W2Te3S [Cm], sheet, 1 layer by r2SCAN+rVV10 -> ionisation energy 4.95 eV
MnZnS2 [P3m1, trigonal], (11-20) slab, 3.8 Å film by HSE06 hybrid DFT (remark: not the ground state) -> calculated bandgap energy 3.12 eV
RuPb2 [P42/mnm, tetragonal], (100) slab, 13.5 Å film by DFT (PBEsol) -> workfunction 3.93 eV
SnSi6Ge7 [R3, rhombohedral], Sn_Si^0 center (site 1 of 2), 28-atom cell by HSEsol -> calculated maximum gap around the Fermi energy 1.047 eV, calculated electronic gap between occupied and empty levels 1.047 eV
HfWO4 [P21/c, monoclinic], (001) slab, 7.7 Å film by DFT-LDA -> average distance from each atom to its closest neighbor 1.910 angstrom, slab thickness between the outermost nuclei 6.808 angstrom, separation of the closest pair of atoms 1.784 angstrom
rosiaite-type SrSb2O6, Va_Sb^0 center, 27-atom cell by HSE06 hybrid DFT -> calculated maximum gap around the Fermi energy 1.400 eV, calculated electronic gap between occupied and empty levels 1.214 eV, total spin moment ms of the cell 5 Bohr magnetons, maximum site-projected spin moment 0.657 Bohr magnetons; vs expt.: undoped SrSb2O6 (P-31m): band gap 5.0 eV (powder, optical)
NbTaSi2 [Pmm2, orthorhombic], W_Ta center, 1 in 8 by DFT (PBEsol) -> cell length a 3.206 angstrom, lattice parameter b 3.976 angstrom, unit cell dimension c 4.883 angstrom, mean distance between the dopant and its 12 nearest neighbours 2.805 angstrom, volume change per atom -0.346 %
MgCd3O4 [Amm2, orthorhombic], (010) slab, 13.0 Å film by PBE0@PBE -> calculated Eg^dir 2.279 eV
NiSi2 [Fm-3m], (111) surface, 9.3 Å film by DFT (PBEsol) -> workfunction 4.53 eV; vs expt.: NiSi2 (Fm-3m): work function 5.03 eV
ZrSnS2Se2 [Pm, monoclinic], free-standing 2D crystal, 2 layers by PBE+D3(BJ) (remark: doubtful) -> workfunction 5.98 eV
MgSn5O6 [Pmm2, orthorhombic], free-standing 2D crystal, 1 layer by HSE06@PBE (remark: doubtful) -> electron affinity (EA) 2.54 eV
Zn2InAl3O8 [P1, triclinic] by HSE06@PBE -> calculated maximum gap around the Fermi energy 3.980 eV, calculated electronic gap between occupied and empty levels 3.980 eV
Sn2GeSi [R3m], In substituting for Ge, 14.3% In by DFT-LDA -> cell length a 4.208 angstrom, unit cell dimension c 21.31 angstrom, mean distance between the dopant and its 4 nearest neighbours 2.660 angstrom, volume change per atom 0.692 %
hawleyite (CdS) by DFT (PBEsol) -> mean atomic volume 24.8 Å³/atom; vs expt.: volume 24.81 Å³/atom (diffraction)
ScGaAlN3 [Imm2], (010) surface, 4.4 Å film by PET-OMat-S (machine-learned potential) -> surface energy 0.87 J/m2
In3GaN4 [R3m], neutral N vacancy (site 1 of 4), 32-atom cell by DFT (PBEsol) -> average outward displacement of the defect's nearest neighbors -0.069 angstrom, maximum displacement of a host atom from its unrelaxed position 0.074 angstrom
In2MnFeO6 [P-6m2, hexagonal], Va_O^0 center (next to 3 Fe), 30-atom cell by DFT-LDA -> electronic density of states near the Fermi level (within about 0.4 eV) 0.353 states/eV per atom, spin polarization near the Fermi level -43.40 %, total spin moment ms of the cell 19.5 Bohr magnetons, maximum site-projected spin moment 3.351 Bohr magnetons
Li4AlGa3O8 [C2, monoclinic] by DFT-LDA (remark: doubtful) -> orientationally averaged effective hole mass (harmonic average) 2.320 m_e
Pt5InP [P4/mmm], Cd substituting for In, 1 in 4 by DFT (PBEsol) -> electronic density of states near the Fermi level (within about 0.4 eV) 0.255 states/eV per atom
FeSb2 [Pnnm] by DFT (PBEsol) -> electronic density of states near the Fermi level (within about 0.4 eV) 0.715 states/eV per atom
SnSeS [Imma, orthorhombic] by PET-MAD-S 1.6 (machine-learned potential) -> mean atomic volume 25.3 Å³/atom
InAlO3 [R3c, rhombohedral] by PBEsol+D3(BJ) -> calculated bandgap energy 2.52 eV
CdIn2Se4 [I-42m, tetragonal] by PBE+D3 (remark: doubtful: it includes the strain energy of another functional's geometry) -> formation energy from the elements -0.61 eV atom⁻¹
TaCoSb [F-43m, cubic], (110) slab, 8.4 Å film by PET-OMat-S (machine-learned potential) -> surface energy 0.93 J/m2
alpha-Co [P63/mmc, hexagonal], (10-10) slab, 6.4 Å film by RPBE -> net magnetization 1.70 Bohr magnetons per atom
Cu2ScGaO4 [P-3m1], neutral Ga interstitial, 32-atom cell by B3LYP -> calculated electronic gap between occupied and empty levels 0.000 eV
SnSi2Ge3 [P3m1] by r2SCAN meta-GGA -> electronic density of states near the Fermi level (within about 0.4 eV) 0.055 states/eV per atom
Li4Cl3I [R-3m, rhombohedral] by DFT (PBE) -> calculated bandgap energy 3.23 eV
SnPtS4 [C2/m] by vdW-DF -> formation energy from the elements -0.48 eV atom⁻¹
Ga2AlSbAs2 [P3m1, trigonal], (11-20) slab, 8.2 Å film by HSE06 hybrid DFT -> calculated Eg^dir 1.831 eV
Al5P3As2 [I-4m2], Zn substituting for Al (next to 4 As), 1 in 25 by BLYP+D3 (remark: doubtful: it includes the strain energy of another functional's geometry) -> substitution energy 1.65 eV
defect chalcopyrite HgGa2Se4 [I-4, tetragonal], Ti_Ga center (site 1 of 2), 25% Ti by HSE06 hybrid DFT (remark: doubtful) -> calculated maximum gap around the Fermi energy 0.800 eV; vs expt.: undoped HgGa2Se4 (defect chalcopyrite, I-4): band gap 1.95 eV (298 K)